Task: estimate the r2SCAN+rVV10 result for orthorhombic Sr₄Pt₃Cu in Pmm2, No. 25.
Answer: volume 26.2 Å³ per atom

Q: What does DFT-r2SCAN give for triclinic Zr₈SnSi₇ in P-1, No. 2?
A: The volume is 18.3 Å³ per atom.

Task: estimate the DFT-r2SCAN result for monoclinic Ni₃PdSi₄ in P2₁/m, No. 11.
Answer: volume 12.7 Å³ per atom

Task: estimate the DFT-r2SCAN result for orthorhombic LuPdGa₂ in Cmcm, No. 63.
Answer: volume 17.6 Å³ per atom

Task: estimate the r2SCAN+rVV10 result for CoSc7Br12 in R-3.
Answer: volume 26.2 Å³ per atom

Task: estimate the r2SCAN+rVV10 result for tetragonal AgCdInS₃ in I-42d, No. 122.
Answer: volume 24.5 Å³ per atom

Task: estimate the r2SCAN+rVV10 result for cubic Cd₇ZnTe₈ in F-43m, No. 216.
Answer: volume 33.7 Å³ per atom

Q: What does r2SCAN+rVV10 give for tetragonal Y₅P₄S in I4/m, No. 87?
A: The volume is 22.4 Å³ per atom.

Task: estimate the DFT-HSE06 result for monoclinic Ni₂Mn₃O₈ in C2/m, No. 12.
Answer: volume 9.9 Å³ per atom

Q: What does DFT-r2SCAN give for monoclinic Rb₆Si₂O₇ in P2₁/c, No. 14?
A: The volume is 19.1 Å³ per atom.
Measurements on it find a volume of 18.53 Å³/atom (diffraction).

Task: estimate the DFT-r2SCAN result for Zr2As3Se in P4/nmm.
Answer: volume 19.6 Å³ per atom

Q: What does DFT-r2SCAN give for ZrAl2 in Fd-3m?
A: The volume is 17.6 Å³ per atom.

Task: estimate the r2SCAN+rVV10 result for tetragonal KCaAs in P4/nmm, No. 129.
Answer: volume 32.8 Å³ per atom

Task: estimate the r2SCAN+rVV10 result for monoclinic CoSi₃P₃ in P2₁, No. 4.
Answer: volume 15.3 Å³ per atom

Q: What does HSE06+D3 give for sulvanite Cu3NbS4 in P-43m?
A: The volume is 19.8 Å³ per atom.
When it is measured, the volume is 20.80 Å³/atom (294 K, diffraction).

Task: estimate the DFT-r2SCAN result for orthorhombic Hf₂ZrIrN in Cmcm, No. 63.
Answer: volume 16.5 Å³ per atom

Q: What does r2SCAN+D4 give for monoclinic Zr₂Se₂S in P2₁/m, No. 11?
A: The volume is 22.9 Å³ per atom.

Q: What does B3LYP give for Au2S in Pn-3m?
A: The volume is 26.3 Å³ per atom.

Task: estimate the r2SCAN+rVV10 result for MgPdIn3 in P21/c.
Answer: volume 20.8 Å³ per atom

Task: estimate the r2SCAN+U result for Ni8Rh15VO32 in Cm.
Answer: volume 11.0 Å³ per atom

Q: What does DFT-r2SCAN give for hexagonal ScPtCd in P-62m, No. 189?
A: The volume is 19.3 Å³ per atom.

Task: estimate the DFT-r2SCAN result for tetragonal CuCd₂InS₄ in I-42m, No. 121.
Answer: volume 23.2 Å³ per atom

Task: estimate the HSE06+D3 result for monoclinic VSCl in C2/m, No. 12.
Answer: volume 19.1 Å³ per atom

Task: estimate the DFT-r2SCAN result for tetragonal CaRu₂B₂O in I4/mmm, No. 139.
Answer: volume 12.2 Å³ per atom

Q: What does DFT-r2SCAN give for Nd5Si3C in P63/mcm?
A: The volume is 25.2 Å³ per atom.

Q: What does DFT-r2SCAN give for rhombohedral Ta₃C in R-3m, No. 166?
A: The volume is 15.1 Å³ per atom.

Task: estimate the DFT-r2SCAN result for tetragonal RaPd₂P₄ in I4/mmm, No. 139.
Answer: volume 20.4 Å³ per atom

Q: What does DFT-r2SCAN give for hexagonal Sc₂Tc₃Fe in P6₃/mmc, No. 194?
A: The volume is 16.3 Å³ per atom.

Task: estimate the r2SCAN+rVV10 result for monoclinic Zn₃In₂Se₆ in Cm, No. 8.
Answer: volume 25.2 Å³ per atom

Task: estimate the DFT-r2SCAN result for triclinic Sr₇Pa₄WF₄₄ in P1, No. 1.
Answer: volume 15.8 Å³ per atom

Task: estimate the r2SCAN+rVV10 result for monoclinic Ag₂GaTe₃ in Cc, No. 9.
Answer: volume 30.3 Å³ per atom

Task: estimate the r2SCAN+rVV10 result for Ba3CdGa in Cmcm.
Answer: volume 40.4 Å³ per atom